First-principles data

In6PAs5 (space group C222, No. 21), biaxially strained by +1% in the (100) plane | HSE06 | calculated band gap: 0.40 eV
ScSi (space group Pnma, No. 62) | PBEsol | calculated band gap: 0.00 eV; vs lab value: ScSi (Cmcm): band gap 0 eV (metallic, no gap)
MgK2SiTeSe3 (space group Cm, No. 8) | r2SCANh | calculated band gap: 3.17 eV
LiTaS3 (space group R3c, No. 161) | GW (G₀W₀@r2SCAN) | calculated band gap: 1.30 eV
PbSb2O6-type NiSb2O6, at 6 GPa | HSE06 | calculated band gap: 3.52 eV; vs lab value: NiSb2O6 (tetragonal trirutile, P42/mnm): band gap 3.2 eV (powder, nanostructure, UV-vis absorption)
Mg3ZnS4 (space group P-43m, No. 215) | HSE06 | calculated band gap: 4.12 eV
CO2 (space group C2221, No. 20) | HSE06 | calculated band gap: 9.20 eV
RbGeCl3 (space group Pmn21) | LDA | calculated band gap: 3.10 eV; vs lab value: RbGeCl3 (P21/m): optical gap 3.9 eV (powder, UV-visible absorption edge)
BaCu2SiSe4 (space group I222, No. 23), +1.6% [100] uniaxial strain, lateral dimensions fixed | r2SCAN | calculated band gap: 0.98 eV; vs lab value: unstrained BaCu2SiSe4 (trigonal): band gap 2.62 eV (single crystal)
In2Ga2AsSb3 (space group R-3m, No. 166) | optPBE-vdW | calculated band gap: 0.00 eV
Sc2SnGeSb2Te8 (space group Pm, No. 6) | rev-vdW-DF2 | calculated band gap: 0.41 eV
scheelite ZrGeO4, biaxially strained by -0.5% in the (001) plane | PBEsol | calculated band gap: 3.95 eV
ZrSiS4 (space group I41/amd, No. 141), at 1 GPa | MS-B86bl | calculated band gap: 1.88 eV
Mg5Pd4Pt (space group P4/mmm, No. 123) | TPSS | calculated band gap: 0.00 eV
C6H4F8N2O6 (space group P-1, No. 2), at 0.5 GPa | LDA | calculated band gap: 4.17 eV
NbCo2Pt (space group P4/mmm), on the lattice of VCo2Pt | optB86b-vdW+SOC | calculated band gap: 0.00 eV
monoclinic Nb12WO33, biaxially strained by +1% in the (100) plane | r2SCAN+SOC | calculated band gap: 2.50 eV
WMo10 (space group C2/m, No. 12) | PBEsol | calculated band gap: 0.00 eV
CrCo5 (space group P4/mmm, No. 123) | r2SCAN | calculated band gap: 0.00 eV
chalcopyrite AgGaSe2 (space group I-42d), at 1 GPa | r2SCAN | calculated band gap: 0.85 eV; vs lab value: AgGaSe2 (I-42d) at ambient pressure: band gap 1.8 eV (powder, optical band gap)
Nb8Co4SnSb3 (space group Cm, No. 8), keeping the Hf8Co4SnSb3 lattice | r2SCAN | calculated band gap: 0.00 eV
chalcopyrite CdSiP2 | r2SCAN0+SOC | calculated band gap: 2.80 eV; vs lab value: band gap 2.2 eV (chalcopyrite, 0 K)
Pt2Ge3 (space group P63/mmc) | WC | calculated band gap: 0.00 eV
Ba3Mg3CdAu4 (space group Cm) | r2SCAN | calculated band gap: 0.00 eV
C34H42N6NiS4 (space group P-1, No. 2), at 1.5 GPa | BEEF-vdW (remark: doubtful: the cell isn't fully relaxed) | calculated band gap: 0.35 eV
BaHOBr (space group P63mc) | r2SCAN | calculated band gap: 5.15 eV
ilmenite LiNbO3, strained +5.4% in shear between [1-100] and [0001] | r2SCAN | calculated band gap: 4.36 eV; vs lab value: unstrained LiNbO3 (R3c): optical gap 3.8 eV (single crystal, approximate, absorption edge at 330 nm)
β-acetonitrile (C2H3N) | M06 | calculated band gap: 9.00 eV
C22H14N2O2S (space group C2/c, No. 15), biaxially strained by +0.8% in the (100) plane | PBE0-1/3 | calculated band gap: 3.83 eV
ZrTiO4 (space group P-421m, No. 113), [001] axis strained uniaxially by +2% | evGW0@r2SCAN | calculated band gap: 4.29 eV; vs lab value: unstrained ZrTiO4 (alloy, Pbcn): band gap 3.65 eV (diffuse reflectance at room temperature)
M'-YTaO4, strained +1.2% in shear between [100] and [010] | sX-LDA | calculated band gap: 5.36 eV; vs lab value: YTaO4 (P2/c): optical gap 5.1 eV (at an unstated temperature, from absorption and luminescence, on a powder)
Cs2Cu2Cd2Se3S (space group Cm, No. 8), [100] axis strained uniaxially by +0.75% | M06-SX | calculated band gap: 3.05 eV